Experiment gives NaCl (Fm-3m) a shear modulus of 14.5 GPa (rock salt, 300 K, Hill average of measured single-crystal elastic constants, Brillouin scattering), a Young's modulus of 40 GPa (rock salt), a Poisson's ratio of 0.25 (rock salt), a C11 of 49.47 GPa (cubic, single crystal, 298 K) and a C12 of 13.1 GPa (300 K). Calculations on rocksalt sodium chloride with revPBE+D3 yield an isotropic shear modulus of 16.6 GPa, an isotropic Young's modulus of 41.2 GPa, an isotropic Poisson's ratio of 0.241, an elastic constant C11 of 62.4 GPa, an elastic constant C12 of 8.6 GPa and an elastic constant C13 of 8.6 GPa.

In the lab, BN (F-43m) shows a shear modulus of 405 GPa (cubic (c-BN)), a Young's modulus of 900 GPa (cubic, polycrystal, sintered), a Poisson's ratio of 0.121 (cubic, 298 K, isotropic aggregate average from single-crystal elastic constants), a C11 of 820 GPa (cubic, 298 K) and a C12 of 190 GPa (cubic (c-BN)). Calculations on zincblende boron nitride with BEEF-vdW yield an isotropic shear modulus of 383 GPa, an isotropic Young's modulus of 853 GPa, an isotropic Poisson's ratio of 0.113, an elastic constant C11 of 780 GPa, an elastic constant C12 of 161 GPa and an elastic constant C13 of 161 GPa.

Measurements on Li2O (Fm-3m) find a Young's modulus of 140 GPa (ceramic), a C11 of 202 GPa (300 K, inelastic neutron scattering) and a C12 of 21.5 GPa (300 K, inelastic neutron scattering). Calculations on alpha-lithium oxide with r2SCAN+D3 yield an isotropic shear modulus of 81.1 GPa, an isotropic Young's modulus of 188 GPa, an isotropic Poisson's ratio of 0.160, an elastic constant C11 of 228 GPa, an elastic constant C12 of 24.7 GPa and an elastic constant C13 of 24.7 GPa.

Experimentally, PbMoO4 (I41/a) has a shear modulus of 25.05 GPa (298 K, Hill average from single-crystal elastic constants, ultrasonic pulse), a Young's modulus of 66 GPa, a Poisson's ratio of 0.35, a C11 of 108 GPa (experiment of Gabrielyan 1975), a C12 of 68.3 GPa (single crystal) and a C13 of 53 GPa (ultrasound velocities). Calculations on wulfenite (lead molybdate) (I41/a) with PBE0 yield an isotropic shear modulus of 23.8 GPa, an isotropic Young's modulus of 64.3 GPa, an isotropic Poisson's ratio of 0.349, an elastic constant C11 of 105 GPa, an elastic constant C12 of 66.3 GPa and an elastic constant C13 of 51.6 GPa.

With PBE+D3, we obtain for TbB4 (terbium tetraboride) (P4/mbm) an isotropic shear modulus of 153 GPa, an isotropic Young's modulus of 361 GPa, an isotropic Poisson's ratio of 0.180, an elastic constant C11 of 464 GPa, an elastic constant C12 of 80.9 GPa and an elastic constant C13 of 37.3 GPa.

In the lab, RuAl (Pm-3m) shows a shear modulus of 106 GPa (polycrystal, experimental column of Table 8), a Young's modulus of 267 GPa (B2) and a Poisson's ratio of 0.28 (polycrystal, experimental column of Table 8). Calculations on B2 ruthenium aluminide with BEEF-vdW yield an isotropic shear modulus of 105 GPa, an isotropic Young's modulus of 268 GPa, an isotropic Poisson's ratio of 0.276, an elastic constant C11 of 311 GPa, an elastic constant C12 of 144 GPa and an elastic constant C13 of 144 GPa.

Calculations on skutterudite LaRu4P12 with HSEsol yield an isotropic shear modulus of 118 GPa, an isotropic Young's modulus of 296 GPa, an isotropic Poisson's ratio of 0.248, an elastic constant C11 of 348 GPa, an elastic constant C12 of 120 GPa and an elastic constant C13 of 120 GPa.

Calculations on Cs2W3O9(TeO3) (P63) with HSE06 yield an isotropic shear modulus of 25.5 GPa, an isotropic Young's modulus of 65.6 GPa, an isotropic Poisson's ratio of 0.285, an elastic constant C11 of 150 GPa, an elastic constant C12 of 64.7 GPa and an elastic constant C13 of 24.9 GPa.

With B3LYP, we obtain for triclinic copper tungstate an isotropic shear modulus of 46.1 GPa, an isotropic Young's modulus of 116 GPa, an isotropic Poisson's ratio of 0.262, an elastic constant C11 of 158 GPa, an elastic constant C12 of 89.1 GPa and an elastic constant C13 of 86.6 GPa.

As measured, ZnO (P63mc) has a shear modulus of 45 GPa (wurtzite), a Young's modulus of 123.6 GPa (single crystal, 298 K), a Poisson's ratio of 0.34, a C11 of 209.7 GPa (single crystal, 300 K), a C12 of 121.1 GPa (single crystal, 300 K) and a C13 of 105.1 GPa (zincite, single crystal, 298 K). With revPBE, we obtain for wurtzite zinc oxide an isotropic shear modulus of 41.6 GPa, an isotropic Young's modulus of 112 GPa, an isotropic Poisson's ratio of 0.344, an elastic constant C11 of 180 GPa, an elastic constant C12 of 97.3 GPa and an elastic constant C13 of 83.7 GPa.

Calculations on chalcopyrite zinc tin phosphide with revPBE yield an isotropic shear modulus of 38.0 GPa, an isotropic Young's modulus of 94.2 GPa, an isotropic Poisson's ratio of 0.241, an elastic constant C11 of 94.3 GPa, an elastic constant C12 of 43.2 GPa and an elastic constant C13 of 43.4 GPa.

With revPBE, we obtain for Ca4GdO(BO3)3 (GdCOB) (Cm) an isotropic shear modulus of 40.6 GPa, an isotropic Young's modulus of 106 GPa, an isotropic Poisson's ratio of 0.301, an elastic constant C11 of 149 GPa, an elastic constant C12 of 55.0 GPa and an elastic constant C13 of 64.2 GPa.

As measured, TmZn (Pm-3m) has a shear modulus of 38.1 GPa (single crystal, 300 K, Hill average of measured single-crystal elastic constants), a Young's modulus of 97 GPa (single crystal, 300 K, Hill average of measured single-crystal elastic constants), a Poisson's ratio of 0.27 (single crystal, 300 K, Hill average of measured single-crystal elastic constants), a C11 of 103.03 GPa (300 K) and a C12 of 55.2 GPa (at 300 K). Calculations on CsCl-type TmZn with HSE06 yield an isotropic shear modulus of 42.2 GPa, an isotropic Young's modulus of 105 GPa, an isotropic Poisson's ratio of 0.240, an elastic constant C11 of 102 GPa, an elastic constant C12 of 49.3 GPa and an elastic constant C13 of 49.3 GPa.

Experimentally, BaO (Fm-3m) has a shear modulus of 35.55 GPa (rock salt, single crystal, 298 K, Hill average from single-crystal constants, ultrasonic pulse), a Poisson's ratio of 0.297 (isotropic average of measured elastic constants), a C11 of 126 GPa and a C12 of 50 GPa. With AM05, we obtain for rock-salt BaO (Fm-3m) an isotropic shear modulus of 36.5 GPa, an isotropic Young's modulus of 93.9 GPa, an isotropic Poisson's ratio of 0.287, an elastic constant C11 of 125 GPa, an elastic constant C12 of 47.8 GPa and an elastic constant C13 of 47.8 GPa.

In the lab, Cu3SbSe4 (I-42m) shows a shear modulus of 19 GPa (298 K), a Young's modulus of 53 GPa (298 K) and a Poisson's ratio of 0.3 (polycrystal, 96.6% dense, 295 K, from measured sound velocities). With r2SCAN+rVV10, we obtain for permingeatite (Cu3SbSe4) an isotropic shear modulus of 23.3 GPa, an isotropic Young's modulus of 62.8 GPa, an isotropic Poisson's ratio of 0.348, an elastic constant C11 of 88.7 GPa, an elastic constant C12 of 59.4 GPa and an elastic constant C13 of 59.1 GPa.

Experimentally, Y (P63/mmc) has a shear modulus of 25.8 GPa (hcp), a Young's modulus of 63.5 GPa (hcp, 298 K), a Poisson's ratio of 0.243 (298 K), a C11 of 77.9 GPa, a C12 of 28.5 GPa (single crystal, 300 K) and a C13 of 20 GPa (hexagonal, single crystal, 298 K). Calculations on hcp yttrium (P63/mmc) with LDA yield an isotropic shear modulus of 25.4 GPa, an isotropic Young's modulus of 64.0 GPa, an isotropic Poisson's ratio of 0.257, an elastic constant C11 of 73.9 GPa, an elastic constant C12 of 23.4 GPa and an elastic constant C13 of 28.5 GPa.